Calculated properties

Q: What does r2SCAN give for the (11-20) surface of In3NPSb in P3m1 (8.1 Å film) (remark: doubtful: it includes the strain energy of another functional's geometry)?
A: The surface energy per unit area is 0.27 J/m2.

Q: What does rVV10 give for a (11-20) slab of rhombohedral ordered Cd$_{0.5}$Hg$_{0.5}$Te in R3m (9.2 Å film)?
A: The E$_{vac}$ − E$_{VBM}$ is 5.09 eV.

Task: estimate the PBEsol result for a (010) slab of monoclinic HfSnS$_{4}$ in Pc (12.6 Å film).
Answer: nearest-neighbor distance averaged over all atoms 2.491 Å, extent of the slab's atomic coordinates along the surface normal 11.91 Å and shortest interatomic contact 2.432 Å

Task: estimate the PBE result for KBiO3 in R-3.
Answer: volume per atom 18.0 Å^3/atom

Q: What does WC give for tetragonal CaTiO$_{3}$ perovskite?
A: The theoretical band-gap energy is 2.25 eV.
In experiments on CaTiO3 (Pnma), the band gap is 3.4 eV (n-type).

Q: What does PW91 give for a (11-20) slab of rhombohedral ScAlO$_{3}$ in R3c (10.1 Å film) (remark: doubtful: it includes the strain energy of another functional's geometry)?
A: The surface energy per unit area is 1.39 J/m2.

Task: estimate the r2SCAN result for a (110) slab of orthorhombic ordered TiGa$_{0.5}$Al$_{0.5}$ in Pmmm (9.2 Å film).
Answer: density of electronic states g(E) within roughly 0.2 eV on either side of the Fermi level 0.974 states/eV per atom

Task: estimate the r2SCAN result for a (100) slab of tetragonal Ba$_{2}$SnPbO$_{6}$ in I4/m (8.9 Å film).
Answer: surface energy per unit area 1.09 J/m2

Task: estimate the HSE06 result for a (001) slab of cubic ordered InP$_{0.5}$As$_{0.5}$ in P2$_{1}$3 (11.1 Å film).
Answer: E$_{vac}$ − E$_{VBM}$ 5.27 eV

Task: estimate the r2SCAN result for a nanosheet of SnSSe.
Answer: reciprocal of the direction-averaged inverse hole effective mass 0.396 m_0 and average in-plane Young's modulus Y$_{2D}$ 68.51 N/m

Q: What does rev-vdW-DF2 give for an I-for-S substitution (IS) (site 3 of 4) in trigonal ordered In$_{0.25}$Ga$_{0.75}$S in P3m1 (1 in 16) (remark: doubtful)?
A: The net spin magnetisation per cell is 0.108 Bohr magnetons and the highest spin moment of any atom is 0.007 Bohr magnetons.

Q: What does revPBE give for the (010) surface of TiRuO4 in Cmmm (6.7 Å film)?
A: The electron work function is 5.65 eV.

Q: What does revTPSS give for a (11-20) slab of trigonal InGaAlAs$_{3}$ in P3m1 (4.1 Å film) (remark: doubtful: it includes the strain energy of another functional's geometry)?
A: The surface energy per unit area is 0.47 J/m2.

Task: estimate the MACE-MPA-0+D3(BJ) (machine-learned potential) result for a sheet of Si2CO2 in I-4m2 (1 layer).
Answer: cleavage energy E$_{cl}$ 0.37 J/m2

Q: What does HSEsol give for orthorhombic GaAlO$_{3}$ in Pmn2$_{1}$?
A: The theoretical direct band gap is 4.237 eV.
In experiments on GaAlO3 (alloy, R-3c), the band gap is 6.45 eV (film, XPS energy-loss onset).

Q: What does PBE+D3(BJ) give for a S-for-Cl substitution (SCl) in trigonal TiAsCl in P3m1 (under -1% of biaxial strain in the (0001) plane, 11.1% S)?
A: The lattice parameter a is 3.422 Å, the c-axis lattice parameter is 5.900 Å, the ⟨d⟩ from the doped site to its 3 NNs is 2.407 Å and the volumetric strain based on volume per atom is -0.694 %.

Task: estimate the PET-OMAD-S (machine-learned potential) result for CdIn2 in C2/m (remark: doubtful: it relaxed to a cell whose proportions differ from the given one's by over 8%).
Answer: G$_{VRH}$ 3.46 GPa, isotropic Young's modulus in the Voigt–Reuss–Hill (VRH) scheme 10.11 GPa, C$_{11}$ 54.22 GPa, C$_{12}$ 38.08 GPa, C$_{13}$ 36.57 GPa and C$_{33}$ 50.64 GPa

Task: estimate the HSEsol result for a (010) slab of orthorhombic Al$_{3}$As$_{2}$Sb in Imm2 (6.2 Å film).
Answer: CBM depth below vacuum 5.10 eV

Q: What does HSE06 give for a (100) slab of triclinic Ge$_{2}$Sb$_{2}$Te$_{5}$ in P-1 (10.2 Å film)?
A: The E$_{vac}$ − E$_{VBM}$ is 4.75 eV.

Q: What does PBE give for a N-for-O substitution (NO) (6-fold site) in tetragonal EuTiO$_{3}$ (16.7% N)?
A: The density of electronic states g(E) within roughly 0.4 eV on either side of the Fermi level is 0.606 states/eV per atom, the near-E$_{F}$ spin polarization is 98.83 %, the net spin magnetisation per cell is 13 Bohr magnetons and the highest spin moment of any atom is 6.395 Bohr magnetons.

Q: What does LDA give for a neutral Zr-on-Hf antisite (ZrHf) in rhombohedral HfZrCO in R3m (28-atom cell, from the pure elements) (remark: doubtful: it includes the strain energy of another functional's geometry)?
A: The formation energy is -0.04 eV.

Q: What does r2SCAN give for Ni3S4 in I41/amd?
A: The density of electronic states g(E) within roughly 0.4 eV on either side of the Fermi level is 0.581 states/eV per atom.

Q: What does PBEsol give for a (10-10) slab of trigonal SrCa$_{2}$F$_{6}$ in P-3m1 (6.8 Å film)?
A: The CBM depth below vacuum is 1.51 eV.

Q: What does PBEsol give for trigonal Cd$_{2}$HgS$_{2}$Te in P3m1?
A: The volume per atom is 28.0 Å^3/atom.

Q: What does PBEsol give for GeSi5C5Sn in P3m1?
A: The lattice parameter a is 3.239 Å and the c-axis lattice parameter is 16.59 Å.

Q: What does LDA give for a neutral H interstitial ($\mathrm{H_{i}}$) in tetragonal MoAs$_{2}$ in I4/mmm (27-atom cell, As-rich) (remark: doubtful: it includes the strain energy of another functional's geometry)?
A: The formation energy is 2.14 eV.

Task: estimate the PBE result for a (110) film of GaSb (about 9 Å thick, with N for the outermost Sb).
Answer: electron work function 4.65 eV

Task: estimate the PBE result for CdZnSeTe in P3m1.
Answer: lattice parameter a 4.363 Å and c-axis lattice parameter 14.42 Å

Q: What does PBE+D3(BJ) give for a sheet of ReSSe in P-3m1 (1 layer)?
A: The formation enthalpy is -0.16 eV atom⁻¹.

Task: estimate the r2SCAN result for Nb5C2N3 in P-6m2.
Answer: density of electronic states g(E) within roughly 0.4 eV on either side of the Fermi level 0.406 states/eV per atom

Q: What does PBEsol give for an In-for-Ge substitution (InGe) in a sheet of GeSc$_{2}$Te$_{4}$ (1 in 4)?
A: The electron work function is 5.31 eV.

Task: estimate the r2SCAN result for rhombohedral GaP in R-3m.
Answer: theoretical band-gap energy 1.03 eV
In experiments on GaP (F-43m), the band gap is 2.25 eV (p-type).